First-principles data

Calculations on 2H-AlP with CHGNet 0.3.0 (machine-learned potential) yield a shear modulus (VRH average) of 8.51 GPa, a Hill-averaged Young's modulus of 24.69 GPa, a C11 of 96.17 GPa, a C12 of 83.77 GPa, a C13 of 70.46 GPa and a C33 of 99.18 GPa.
Calculations on PbSiCSn in No. 156 with PET-MAD-S 1.6 (machine-learned potential) yield a shear modulus (VRH average) of 11.75 GPa, a Hill-averaged Young's modulus of 33.09 GPa, a C11 of 92.36 GPa, a C12 of 32.98 GPa, a C13 of 48.87 GPa and a C33 of 95.24 GPa.
Calculations on ordered In0.4Ga0.6P in No. 160 with PET-OMat-S+D3(BJ) (machine-learned potential) yield a shear modulus (VRH average) of 38.40 GPa, a Hill-averaged Young's modulus of 97.99 GPa, a C11 of 128.9 GPa, a C12 of 45.86 GPa, a C13 of 39.45 GPa and a C33 of 149.6 GPa.
With MACE-MPA-0 (machine-learned potential), we obtain for MgCdZnO3 in No. 8 a shear modulus (VRH average) of 32.68 GPa and a Hill-averaged Young's modulus of 88.70 GPa.
With PET-OMAD-S (machine-learned potential), we obtain for ordered AlP0.2Sb0.8 in No. 160 a shear modulus (VRH average) of 28.38 GPa, a Hill-averaged Young's modulus of 72.61 GPa, a C11 of 96.46 GPa, a C12 of 34.91 GPa, a C13 of 30.86 GPa and a C33 of 107.9 GPa.
With PET-OMat-S (machine-learned potential), we obtain for Cu3NbS2Te2 in No. 35 a shear modulus (VRH average) of 17.42 GPa and a Hill-averaged Young's modulus of 48.00 GPa.
With MACE-MPA-0 (machine-learned potential), we obtain for AgCuTl2S4 in I-4 a shear modulus (VRH average) of 14.19 GPa, a Hill-averaged Young's modulus of 38.71 GPa, a C11 of 59.29 GPa, a C12 of 42.10 GPa, a C13 of 42.25 GPa and a C33 of 55.62 GPa.
Calculations on PdNi3Ge2Si2 in No. 6 with PET-OMat-S (machine-learned potential) yield a shear modulus (VRH average) of 52.42 GPa, a Hill-averaged Young's modulus of 140.0 GPa, a Poisson's ratio from the Hill-averaged bulk and shear moduli of 0.335, a longitudinal wave velocity of the polycrystalline aggregate of 5.364 km s⁻¹, a polycrystalline transverse sound velocity of 2.671 km s⁻¹ and a Debye temperature from elastic constants of 373.2 K.
Calculations on alpha-quartz GeO2 in P3221 with PBE yield a shear modulus (VRH average) of 25.74 GPa, a Hill-averaged Young's modulus of 62.93 GPa, a C11 of 58.66 GPa, a C12 of 20.60 GPa and a C13 of 23.84 GPa. As measured, GeO2 (P3221) has a C11 of 68.1 GPa (single crystal, Brillouin scattering), a C12 of 22 GPa (single crystal, Brillouin scattering) and a C13 of 32 GPa (single crystal, Brillouin scattering). As measured, GeO2 (amorphous) has a shear modulus of 18 GPa. As measured, GeO2 (amorphous, vitreous) has a Young's modulus of 43.3 GPa (298 K).
Calculations on Y4GaSb in No. 166 with PET-MAD-S 1.6 (machine-learned potential) yield a shear modulus (VRH average) of 15.89 GPa, a Hill-averaged Young's modulus of 43.42 GPa, a C11 of 76.09 GPa, a C12 of 45.68 GPa, a C13 of 41.30 GPa and a C33 of 77.82 GPa.
With PET-OMat-S (machine-learned potential), we obtain for ordered MgS0.8Te0.2 in No. 119 a shear modulus (VRH average) of 17.39 GPa, a Hill-averaged Young's modulus of 46.63 GPa, a C11 of 78.74 GPa, a C12 of 27.78 GPa, a C13 of 41.41 GPa and a C33 of 60.06 GPa.
With PET-OMat-S (machine-learned potential), we obtain for Co2Ni3Si10 in No. 139 a shear modulus (VRH average) of 49.91 GPa, a Hill-averaged Young's modulus of 134.6 GPa, a C11 of 223.0 GPa, a C12 of 97.64 GPa, a C13 of 124.2 GPa and a C33 of 191.6 GPa.
With MACE-MPA-0 (machine-learned potential), we obtain for ordered Sn0.125Ge0.875 in No. 215 a shear modulus (VRH average) of 32.60 GPa, a Hill-averaged Young's modulus of 83.73 GPa, a C11 of 95.10 GPa, a C12 of 49.43 GPa, a C44 of 41.40 GPa and a Poisson's ratio from the Hill-averaged bulk and shear moduli of 0.284.
With PBE, we obtain for vacancy-ordered double perovskite Cs2SnCl6 in No. 225 a shear modulus (VRH average) of 4.50 GPa, a Hill-averaged Young's modulus of 11.52 GPa, a C11 of 13.46 GPa, a C12 of 6.27 GPa and a C44 of 5.24 GPa.
With LDA, we obtain for Ge3N4 in No. 220 a shear modulus (VRH average) of 115.1 GPa, a Hill-averaged Young's modulus of 290.6 GPa, a C11 of 290.5 GPa, a C12 of 160.8 GPa and a C44 of 168.9 GPa. As measured, Ge3N4 (Fd-3m) has a shear modulus of 188 GPa (laser ultrasonics).
Calculations on HfZr3O8 in P1 with MACE-MPA-0+D3(BJ) (machine-learned potential) yield a shear modulus (VRH average) of 80.98 GPa and a Hill-averaged Young's modulus of 211.2 GPa.
With PBE, we obtain for Hg2ZnS3 in No. 156 (on the lattice of Cd2ZnS3) (remark: doubtful: the k-mesh, or the interpolation on it, may be too coarse) a shear modulus (VRH average) of 17.69 GPa, a Hill-averaged Young's modulus of 48.33 GPa, a C11 of 84.37 GPa, a C12 of 45.80 GPa, a C13 of 44.70 GPa and a C33 of 104.6 GPa.
With GFN1-xTB (tight binding), we obtain for In3PAs2 in Imm2 a shear modulus (VRH average) of 17.28 GPa, a Hill-averaged Young's modulus of 47.11 GPa, a Poisson's ratio from the Hill-averaged bulk and shear moduli of 0.363, a Vickers hardness (empirical model) of 2.609 GPa, a longitudinal wave velocity of the polycrystalline aggregate of 3.905 km s⁻¹ and a polycrystalline transverse sound velocity of 1.808 km s⁻¹.
With EAM (force field), we obtain for Al a shear modulus (VRH average) of 25.63 GPa, a Hill-averaged Young's modulus of 69.01 GPa, a C11 of 104.6 GPa, a C12 of 59.94 GPa and a C44 of 28.12 GPa. When it is measured, the shear modulus is 25 GPa (approximate), the Young's modulus is 70 GPa (fcc), the C11 is 108 GPa (fcc, single crystal, 298 K), the C12 is 60.41 GPa (single crystal, 300 K) and the C44 is 28.2 GPa (fcc, 298 K).
With PET-OMat-S (machine-learned potential), we obtain for CsYHf2O6 in No. 123 a shear modulus (VRH average) of 83.59 GPa, a Hill-averaged Young's modulus of 213.7 GPa, a C11 of 290.0 GPa, a C12 of 92.14 GPa, a C13 of 82.37 GPa and a C33 of 355.9 GPa.
Calculations on CrReCo2P2 in No. 31 with PET-OMat-S (machine-learned potential) yield a shear modulus (VRH average) of 110.8 GPa and a Hill-averaged Young's modulus of 287.2 GPa.
Calculations on rock-salt ScSb in Fm-3m with SevenNet-0 (machine-learned potential) yield a shear modulus (VRH average) of 13.06 GPa, a Hill-averaged Young's modulus of 36.23 GPa, a C11 of 99.99 GPa, a C12 of 29.75 GPa, a C44 of 5.75 GPa and a Poisson's ratio from the Hill-averaged bulk and shear moduli of 0.386.
Calculations on W6CoPt in No. 123 with MACE-MPA-0 (machine-learned potential) yield a shear modulus (VRH average) of 63.63 GPa, a Hill-averaged Young's modulus of 176.6 GPa, a C11 of 311.8 GPa, a C12 of 234.3 GPa, a C13 of 238.3 GPa and a C33 of 314.8 GPa.
With Stillinger-Weber (force field), we obtain for Hg4S2SeTe in No. 156 a shear modulus (VRH average) of 17.96 GPa, a Hill-averaged Young's modulus of 48.56 GPa, a C11 of 76.49 GPa, a C12 of 43.17 GPa, a C13 of 41.09 GPa and a C33 of 88.13 GPa.